Computed values

According to DFT (r2SCAN), the (0 1 0) face of orthorhombic thorium heptaphosphide (P212121) (half a plane of P termination above P) has a tensile surface stress τ averaged over in-plane directions of 1.1 N/m.
When BiTaO4 (Pnna) is measured, the volume is 13.72 Å³/atom (diffraction). According to DFT (r2SCAN), β-bismuth tantalate has a mean atomic volume of 13.6 Å^3/atom.
At the r2SCAN with HSE06 band edges level, Mg on Ga's site in GaAl7O12 (R-3) (remark: further charges may be stable) shows a no. of unpaired electrons for defect charge 0 of 1 and a no. of unpaired electrons for defect charge -1 of 0.00.
At the DFT (r2SCAN) level, the (10-11) face of trigonal Ir2SrO6 (P-31m) (2 O termination above Ir) shows a change in distance of the outermost O atoms from the slab midplane on relaxation of -0.05 Å.
At the DFT (r2SCAN) level, the (10-14) surface of DyZnPO (R-3m) (ending in ZnO over P) shows a surface energy γ of 0.70 J/m².
At the r2SCAN with HSE06 band edges level, an Al monovacancy (V_{Al}) in tetragonal Al2MgSiN4 (I-42m) (in the growth regime where the defect forms most readily) shows a defect formation energy ΔHD,q (q = +3, EF = EV) of 4.89 eV, a defect formation energy ΔHD,q (q = +2, EF = EV) of 6.19 eV, a defect formation energy ΔHD,q (q = -2, EF = EV) of 11.73 eV and a defect formation energy ΔHD,q (q = -3, EF = EV) of 15.13 eV.
According to r2SCAN with HSE06 band edges, a Ga-on-Sr antisite defect (Ga_{Sr}) in tetragonal Ga2Sr3O6 (I4/mmm) (2a (0, 0, 0)) has a (1+/0) CTL above the VBM of 2.83 eV and a (1+/0) CTL below the CBM of 0.02 eV.
At the hybrid DFT (HSE06) level, a vacancy–Cl defect pair (V_{Zr}–Cl_{O}) in baddeleyite (zirconia) (remark: Cl_O–v_Zr(+1) can rearrange into a lower defect; the host may rearrange around Cl_O–v_Zr(+1); Cl_O–v_Zr can rearrange into a lower defect; shallow levels aren't counted) shows a most positive stable charge state of 1 e.
At the DFT (r2SCAN) level, a neutral Co vacancy in Co5B2P (I4/mcm) (site 4c at 0 0 0, Co-rich) shows a formation energy before geometry optimization of 0.64 eV and a change in total magnetic moment of -2.8 μ_B.
At the hybrid DFT (HSE06) level, the (0 1 1) face of monoclinic K2Be(SeO4)2·2H2O (P21/c) (OH termination above O, from the bulk band edges) shows an ionization potential of 8.21 eV.
According to hybrid DFT (HSE06), the (010) surface of C4H6Mn2O6 (P21/c) (ending in O (out of H2O) over 2 H (out of H2O), O, C, Mn, C, HO, HO, C, Mn, C, O, H2O, H2O and O, from the bulk band edges) has an electron affinity of 0.90 eV.
At the hybrid DFT (HSE06) level, a C substitutional on Sn (C_{Sn}) in tetragonal Sn2RuNiNb2 (I-42d) shows a (4+/3+) CTL above the VBM of 0.19 eV and a (4+/3+) CTL below the CBM of 0.38 eV.
According to r2SCAN with HSE06 band edges, a La monovacancy (V_{La}) in tetragonal Pd2La2O5 (P42/m) (in the growth regime where the defect forms most readily) (remark: further charges may be stable) has a formation energy (EF = Eg/2) of 2.52 eV.
At the r2SCAN+U+rVV10 level, triclinic NiLiCl4 (P-1) shows a formation enthalpy of -1.11 eV atom⁻¹.
According to r2SCAN with HSE06 band edges, substitutional Tm on the Ni site in orthorhombic Ta2Ni3S8 (Pbam) (Wyckoff site 4g, x = 0.15, y = 0.27, z = 0, growth conditions minimizing the defect's E_form) (remark: further charges may be stable) has a formation energy (EF = Eg/2) of 2.02 eV.
According to r2SCAN+rVV10, the (110) surface of defect chalcopyrite ZnGa2Te4 (I-4) (ending in half a plane of GaTe2 over Te) has a surface energy γ of 0.58 J/m².
At the DFT (r2SCAN) level, the (100) surface of V2C (Pnma) (ending in V over C) shows a surface energy γ of 3.62 J/m².
According to DFT (r2SCAN), the (1 0 0) face of melilite-type ZnSr2Ge2OS6 (S termination above Sr) has a position of filled surface states above the valence band edge of 0.81 eV and a tensile surface stress τ averaged over in-plane directions of 0.3 N/m.
At the r2SCAN with HSE06 band edges level, a C substitutional on O (C_{O}) in orthorhombic BeCd2O3 (Cmc21) (Wyckoff position 8b at (0.14, 0.19, 0.55), most favourable chemical potential limit for the defect) (remark: further charges may be stable) shows a defect formation energy ΔHD,q (q = +4, EF = EV) of -2.87 eV.
At the DFT (r2SCAN) level, a random alloy of Ti0.75V0.25Al3 (I4/mmm) shows a mean atomic volume of 15.3 Å^3/atom.
At the r2SCAN+rVV10 with HSE06 band edges level, a Hf-on-Sn antisite defect (Hf_{Sn}) in orthorhombic SnHfS3 (Pnma) (in the growth regime where the defect forms most readily) (remark: further charges may be stable) shows a defect formation energy ΔHD,q (q = +2, EF = EV) of 0.02 eV.
According to DFT (r2SCAN), the (101) surface of HfZrO4 (I41md) (ending in 2 O over 2 O and Hf3Zr, from the bulk band edges) has an electron affinity of 2.78 eV.
According to r2SCAN+rVV10 with HSE06 band edges, a Sr substitutional on Ag (Sr_{Ag}) in monoclinic Bi2AgSe3Cl (P21/m) (in the growth regime where the defect forms most readily) has a defect formation energy ΔHD,q (q = +1, EF = EV) of 1.02 eV and a defect formation energy ΔHD,q (q = 0, EF = EV) of 2.12 eV.
According to CCSD(T) embedded in RPA+, diffusion of interstitial N in zinc-blende gallium phosphide (singly negative) (remark: The region's orbitals weren't clearly set apart from the rest in both structures, so the two regions may not be alike) has a migration energy Em for 3D transport of 1.96 eV.
At the DFT (r2SCAN) level, diffusion of interstitial Pd in orthorhombic disilicon dinitride oxide (Cmc21) (singly positive, unpaired electrons: 1) shows a migration energy barrier along the [0 0 1] direction of 0.32 eV.
At the DFT (r2SCAN) level, a neutral N monovacancy (V_{N}) in triclinic Ti2Ba5N6 (P-1) (Wyckoff 2i, x = 0.24, y = 0.66, z = 0.15, nitrogen-rich growth) shows a formation energy before geometry optimization of 3.69 eV and a change in total magnetic moment of 1 μ_B.
At the DFT (r2SCAN) level, SnVO2 (R-3m) shows a computed Eg of 0.00 eV.
At the DFT (r2SCAN) level, the (1 0 1) face of tetragonal Ru2GdGe2 (I4/mmm) (half a plane of Gd termination above Ru) shows a tensile surface stress τ averaged over in-plane directions of 0.4 N/m.
At the DFT (r2SCAN) level, the (1 1 1) face of cubic OsNiBa2O6 (Fm-3m) (half a plane of Ni termination above BaO3) shows a tensile surface stress τ averaged over in-plane directions of -0.7 N/m.
At the r2SCAN with HSE06 band edges level, a Sr monovacancy (V_{Sr}) in tetragonal strontium hafnate (remark: The perfect crystal gains by a distortion that a defect or a carrier set off in another calculation, so it is probably unstable at 0 K, and these numbers are for the undistorted form) shows a free-to-bound emission linewidth at room temperature (electron capture in charge state -1) of 0.68 eV.
At the r2SCAN with HSE06 band edges level, interstitial Li in LiAsSe2 (Cc) shows a (1+/0) CTL below the CBM of 0.02 eV.
According to r2SCAN+rVV10 with HSE06 band edges, the S self-interstitial (S_{i}) in cubic ordered Mg0.25Cd0.75S (P-43m) (in the growth regime where the defect forms most readily) has a formation energy (EF = Eg/2) of 1.54 eV.